Simulation summary

| Formula | Space group | Case | Theory | Remark | Ionization potential (IP) [eV] | experiment |
|---|---|---|---|---|---|---|
| Tl2O | - | N substituting for O in a sheet, 11.1% N | DFT (PBEsol) | - | 4.6 | - |
| WMoO6 | Amm2 | nanosheet, 1-layer | DFT (r2SCAN) | doubtful | 8.9 | - |
| HfGeO4 | Cmmm | (100) surface, 9.9 Å film | BLYP | - | 7.5 | - |
| MnVO4 | Pmn2_1 | (100)-oriented surface, 8.6 Å thick film | WC | - | 5.6 | - |
| HfSnO4 | P2_1/m | (001)-oriented surface, 13.6 Å thick film | DFT-LDA | - | 7.0 | - |
| Ge7C | P3m1 | (11-20) surface, 7.6 Å film | DFT (r2SCAN) | - | 4.7 | - |
| B1 BaS | - | (110)-oriented surface, 6.8 Å thick film | PBE+D3(BJ) | - | 3.4 | BaS (cubic, Fm-3m): ionisation energy = 4.9 eV (298 K, photoelectric threshold) |
| rutile TiO2 | P42/mnm | (001) surface, 8.8 Å film | DFT-LDA | - | 6.6 | ionisation energy = 7.36 eV (single crystal, (001) face, photoelectron spectroscopy) |
| hexagonal InN | - | (10-10)-oriented surface, 9.3 Å thick film | DFT (PBE) | - | 5.1 | - |
| K2CdZnBi2 | P-6m2 | (11-20)-oriented surface, 7.2 Å thick film | hybrid DFT (HSE06) | - | 4.1 | - |
| Ga2TeSe | R3m | nanosheet, 2-layer | DFT-LDA | doubtful | 4.9 | - |
| GaSe | P-6m2 | nanosheet, 2-layer | DFT (r2SCAN) | - | 5.7 | GaSe (P-6m2): ionisation energy = 5.4 eV (ultraviolet photoemission in ultrahigh vacuum) |
| YAlO3 | R-3c | (11-20)-oriented surface, 5.3 Å thick film | optB88-vdW | - | 6.5 | - |
| 1T-SnSSe | - | nanosheet, 2-layer | SCAN | doubtful | 6.7 | - |
| InTe | P6_3/mmc | nanosheet, 1-layer | DFT-LDA | - | 5.7 | - |
| LiYS2 | R-3m | (11-20)-oriented surface, 3.9 Å thick film | DFT (PBEsol) | - | 5.7 | - |
| Cd2HgTe3 | I-4m2 | (100)-oriented surface, 4.7 Å thick film | DFT-LDA | - | 5.4 | - |
| ScInSe3 | P3m1 | nanosheet, 1-layer | DFT-LDA | doubtful | 4.9 | - |
| W3SeS5 | - | nanosheet | hybrid DFT (HSE06) | doubtful | 5.8 | - |
| W2MoS3Se3 | - | nanosheet | DFT (PBE) | doubtful | 5.3 | - |
| Ga3Al2P2As3 | R3m | (11-20)-oriented surface, 4.0 Å thick film | PBE+D3 | - | 5.6 | - |
| PbBr2 | P63mc | sheet, 2 layers | rev-vdW-DF2 | - | 7.1 | - |
| Hf3ZrSe8 | - | nanosheet | DFT (r2SCAN) | - | 6.0 | - |
| Mg6SiSn2 | Immm | (001)-oriented surface, 14.0 Å thick film | DFT (PBEsol) | - | 3.9 | - |
| CdHgTe2 | P3m1 | (11-20)-oriented surface, 11.5 Å thick film | SCAN | - | 5.3 | - |
| BiSbSeTe2 | R3m | sheet, 1 layer | PBE+D3(BJ) | doubtful | 5.1 | - |
| MgCO3 | Pnma | (110)-oriented surface, 4.7 Å thick film | DFT (PBE) | - | 6.7 | - |
| In3GaSe3S | - | sheet | DFT (PBEsol) | - | 6.0 | - |
| FeAsS | P2_1/c | (010)-oriented surface, 11.2 Å thick film | DFT (PBE) | doubtful | 4.8 | - |
| CdZn2O3 | Imm2 | (010)-oriented surface, 10.2 Å thick film | DFT (PBE) | - | 6.1 | - |
| zinc-blende CdS | F-43m | (110)-oriented surface, 6.2 Å thick film | hybrid DFT (HSE06) | - | 6.5 | CdS (phase not stated): ionisation energy = 6.7 eV (single crystal, (110) face, 1x1 surface) |
| Na4H3F | P4/mmm | (110)-oriented surface, 4.7 Å thick film | DFT (PBE) | - | 4.3 | - |